According to SevenNet-l3i5 (machine-learned potential), rhombohedral Sc2MgO4 (space group R3m) (remark: without LO-TO splitting) has an ω_max(Γ) of 614 cm-1. At the MEAM (force field) level, ω-titanium (under biaxial strain of +2% in the (10-10) plane) (remark: without LO-TO splitting) shows an ω_max(Γ) of 205 cm-1. According to PBE, rhombohedral Al2CS (space group R3m) (+2% strain applied along the [11-20] axis) (remark: without LO-TO splitting) has an ω_max(Γ) of 716 cm-1. According to PET-OMat-S (machine-learned potential), PtPdNi2 (space group R3m) (remark: without LO-TO splitting) has an ω_max(Γ) of 273 cm-1. At the PBEsol level, YSi2TaO8 (space group I-4m2) (remark: without LO-TO splitting) shows an ω_max(Γ) of 1046 cm-1. According to MACE-MPA-0+D3(BJ) (machine-learned potential), LaGaIn2O6 (space group R3) (remark: without LO-TO splitting) has an ω_max(Γ) of 609 cm-1. When Sb2SeTe2 (R-3m) is measured, the highest zone-centre phonon is 168 cm⁻¹ (rhombohedral tetradymite-type, 300 K, polarised micro-Raman). According to PET-OMat-S+D3(BJ) (machine-learned potential), tetradymite-type Sb2SeTe2 (remark: without LO-TO splitting) has an ω_max(Γ) of 180 cm-1. Experiment gives unstrained Ag2O (Pn-3m) a highest zone-centre phonon of 540 cm⁻¹ (powder, 300 K, far-infrared absorption). According to LDA, cuprite-type disilver oxide (under biaxial strain of -0.8% in the (001) plane) (remark: without LO-TO splitting) has an ω_max(Γ) of 604 cm-1. According to PBE, Cs2Rb2Cl3Br (space group P4mm) (-0.8% biaxial strain in the (100) plane) (remark: without LO-TO splitting) has an ω_max(Γ) of 131 cm-1. According to PBEsol, tetragonal sodium octafluoroprotactinate (space group I4/mmm) (+2.4% strain applied along the [001] axis) (remark: without LO-TO splitting) has an ω_max(Γ) of 529 cm-1. According to PET-OMAD-S (machine-learned potential), tetragonal yttrium thiophosphate (space group I-4) (remark: without LO-TO splitting) has an ω_max(Γ) of 539 cm-1. At the PET-OMAD-S+D3(BJ) (machine-learned potential) level, monoclinic CaMgCl4 (space group C2/m) (remark: without LO-TO splitting) shows an ω_max(Γ) of 322 cm-1.